Simulation summary

Task: estimate the optB86b-vdW result for CeCu2Si2 in I4/mmm.
Answer: C33 194 GPa, C44 92.1 GPa and C66 68.6 GPa

Q: What does LAK give for orthorhombic CsPbBr3 in Pnma (remark: it relaxed far from the starting structure)?
A: The C33 is 18.6 GPa, the C44 is 5.8 GPa and the C66 is 7.4 GPa.

Task: estimate the OFR2 result for palladium (Pd).
Answer: C33 231 GPa, C44 76.2 GPa and C66 76.2 GPa
Experiment gives it a C44 of 71.73 GPa (single crystal, 300 K).

Q: What does vdW-DF2 give for cubic BTO in Pm-3m?
A: The C33 is 256 GPa, the C44 is 116 GPa and the C66 is 116 GPa.
As measured, it has a C44 of 119 GPa (cubic).